Calculated properties

Ti₃Hf₄C₃N₄ (R3m, #160), B_C defect (site 3 of 3), 16.7% B doping; DFT (r2SCAN); lattice constant a 3.170 Å; lattice constant c 53.98 Å; mean distance from the doped site to its 6 nearest neighbours 2.257 Å; change in volume per atom 0.853 %
SrY2O4 (Fd-3m), Ca substituting for Y, 1 in 8; DFT (r2SCAN); lattice constant a 9.793 Å; mean distance from the doped site to its 6 nearest neighbours 2.373 Å; change in volume per atom 0.420 %
SnCsTe₂S (P1̄, #2), K_Cs defect, 12.5% K doping; DFT (r2SCAN); lattice constant a 7.376 Å; lattice constant b 8.112 Å; lattice constant c 8.200 Å; mean distance from the doped site to its 2 nearest neighbours 3.288 Å; change in volume per atom -0.754 %
B-Ta2O5 (C2/c), Mn substituting for Ta, 1 in 8; DFT (r2SCAN); lattice constant a 12.72 Å; lattice constant b 4.839 Å; lattice constant c 5.479 Å; mean distance from the doped site to its 6 nearest neighbours 1.894 Å; change in volume per atom -2.217 %
AuCa₂Ge₂ (C2/m, #12), Sr_Ca defect (11-fold site), 1 of 12 replaced; DFT (r2SCAN); lattice constant a 10.80 Å; lattice constant b 4.475 Å; lattice constant c 10.90 Å; mean distance from the doped site to its 11 nearest neighbours 3.260 Å; change in volume per atom 1.916 %
VAu6Cu (Pmmm), Zn substituting for Cu, 1 in 4; DFT (PBEsol); lattice constant a 4.005 Å; lattice constant b 4.027 Å; lattice constant c 8.037 Å; mean distance from the doped site to its 12 nearest neighbours 2.843 Å; change in volume per atom 0.420 %
Ga2PAs (Cm), Si substituting for As (site 2 of 2), 25% Si; DFT (r2SCAN); lattice constant a 14.62 Å; lattice constant b 3.871 Å; lattice constant c 6.793 Å; mean distance from the doped site to its 4 nearest neighbours 2.385 Å; change in volume per atom -0.526 %
Sc₆Sb₃AsSe₂ (C2/m, #12); DFT (r2SCAN); lattice constant a 6.935 Å; lattice constant b 12.00 Å; lattice constant c 6.985 Å
Al₅Zn₂Ta (C2/m, #12), Hf_Ta defect, 1 of 4 replaced; DFT (r2SCAN); lattice constant a 5.594 Å; lattice constant b 5.441 Å; lattice constant c 8.607 Å; mean distance from the doped site to its 12 nearest neighbours 2.849 Å; change in volume per atom 1.206 %
Al₂AgTi (P4mm, #99); DFT (r2SCAN); lattice constant a 2.974 Å; lattice constant c 7.353 Å; density 5.355 g/cm³; mean distance to the nearest neighbour 2.722 Å; shortest distance between two atoms 2.720 Å
ZrHf₂C₂ (R3̄m, #166), B_C defect, 1 of 14 replaced; DFT (r2SCAN); lattice constant a 3.316 Å; lattice constant c 24.11 Å; mean distance from the doped site to its 6 nearest neighbours 2.358 Å; change in volume per atom 0.743 %
FeSbSe (P2₁/c, #14); hybrid DFT (HSE06); lattice constant a 6.145 Å; lattice constant b 6.098 Å; lattice constant c 6.151 Å; density 8.081 g/cm³; mean distance to the nearest neighbour 2.386 Å; β of the conventional cell 113.8 ° [experiment: density = 7.65 g/cm³ (arsenopyrite type, 298 K, X-ray density)]
delta-Al₃Ni₂; DFT (r2SCAN); lattice constant a 4.004 Å; lattice constant c 4.859 Å; density 4.883 g/cm³; mean distance to the nearest neighbour 2.419 Å; mean distance from Ni to its 11 nearest neighbours 2.528 Å [experiment: a = 4.036, c = 4.901 Å (hexagonal), density = 4.76 g/cm³ (hexagonal)]
Cu₂Pd₉Mg (P4/mmm, #123); DFT (r2SCAN); lattice constant a 3.874 Å; lattice constant c 11.57 Å
Nb5GaSb2 (C2/c); DFT (PBEsol); lattice constant a 11.71 Å; lattice constant b 10.50 Å; lattice constant c 5.180 Å
CoNb₂Si₂ (C2/m, #12); DFT (r2SCAN); lattice constant a 9.686 Å; lattice constant b 3.658 Å; lattice constant c 9.089 Å; density 7.091 g/cm³; mean distance to the nearest neighbour 2.375 Å; β of the conventional cell 118.9 °
BaAu2P4 (Fddd); DFT (r2SCAN); lattice constant a 6.453 Å; lattice constant b 9.060 Å; lattice constant c 22.27 Å; density 6.686 g/cm³; mean distance to the nearest neighbour 2.411 Å; mean distance from Au to its 2 nearest neighbours 2.362 Å [experiment: a = 6.517, b = 8.867, c = 21.844 Å (293 K, diffraction, on the paper's own axes)]
NaBS2 (R-3c), Sb substituting for S (2-fold site), 1 in 24; hybrid DFT (HSE06); lattice constant a 15.32 Å; lattice constant c 7.609 Å; mean distance from the doped site to its 2 nearest neighbours 2.199 Å; change in volume per atom 2.792 %
PdAuBi4 (P21/c); DFT (r2SCAN); lattice constant a 6.875 Å; lattice constant b 6.871 Å; lattice constant c 6.872 Å; density 11.66 g/cm³; mean distance to the nearest neighbour 2.802 Å; β of the conventional cell 90.05 °
Cd₂Mg₂SeTe₃ (Pmm2, #25); hybrid DFT (HSE06); lattice constant a 4.534 Å; lattice constant b 9.072 Å; lattice constant c 6.346 Å
ZnSiN₂ (I4̄2d, #122), Ga_Zn defect, 1 of 10 replaced; DFT (r2SCAN); lattice constant a 4.450 Å; lattice constant c 8.341 Å; mean distance from the doped site to its 4 nearest neighbours 2.002 Å; change in volume per atom 0.958 %
Zn₃Cd₅S₇Te (Cm, #8); DFT (r2SCAN); lattice constant a 14.23 Å; lattice constant b 8.140 Å; lattice constant c 6.651 Å
VNbO₅ (Pnma, #62), Mn_Nb defect, 1 of 4 replaced; DFT (r2SCAN); lattice constant a 11.73 Å; lattice constant b 5.484 Å; lattice constant c 6.860 Å; mean distance from the doped site to its 6 nearest neighbours 1.854 Å; change in volume per atom -4.425 %
ζ-Zn₁₃Fe, Ga_Zn defect (site 1 of 5), 3.85% Ga doping; DFT (r2SCAN); lattice constant a 10.62 Å; lattice constant b 7.573 Å; lattice constant c 4.934 Å; mean distance from the doped site to its 12 nearest neighbours 2.680 Å; change in volume per atom 0.230 %
CuRbF₃ (P4/mbm, #127); DFT (r2SCAN); lattice constant a 5.924 Å; lattice constant c 3.966 Å
4Hb-TaS₂, Gd_Ta defect (site 2 of 2), 6.25% Gd doping; rVV10; lattice constant a 3.419 Å; lattice constant c 23.92 Å; mean distance from the doped site to its 6 nearest neighbours 2.666 Å; change in volume per atom 2.070 %
Hg2Tl4TeO (P2/m); DFT (PBEsol); lattice constant a 7.576 Å; lattice constant b 4.104 Å; lattice constant c 7.711 Å; density 9.903 g/cm³; mean distance to the nearest neighbour 2.806 Å; mean distance from Te to its 6 nearest neighbours 3.141 Å
PtS (P4₂/m, #84), Na_Pt defect (site 1 of 3), 1 of 16 replaced; DFT (r2SCAN); lattice constant a 6.475 Å; lattice constant c 6.635 Å; mean distance from the doped site to its 4 nearest neighbours 2.541 Å; change in volume per atom 0.993 %
HfMoGa6 (P4/mmm); DFT (r2SCAN); lattice constant a 3.801 Å; lattice constant c 8.732 Å
MnFe2Si (Fm-3m), Ti substituting for Fe, 1 in 16; DFT (PBEsol); lattice constant a 5.554 Å; mean distance from the doped site to its 8 nearest neighbours 2.477 Å; change in volume per atom 1.883 %
Cr₃Zn₂O₈ (C2/m, #12), Al_Zn defect, 1 of 4 replaced; DFT (r2SCAN); lattice constant a 9.988 Å; lattice constant b 5.811 Å; lattice constant c 4.966 Å; mean distance from the doped site to its 4 nearest neighbours 1.811 Å; change in volume per atom -1.474 %
Cu₃Sr (R3̄m, #166); DFT (r2SCAN); lattice constant a 4.176 Å; lattice constant c 15.74 Å; density 5.828 g/cm³; mean distance to the nearest neighbour 2.576 Å; shortest distance between two atoms 2.438 Å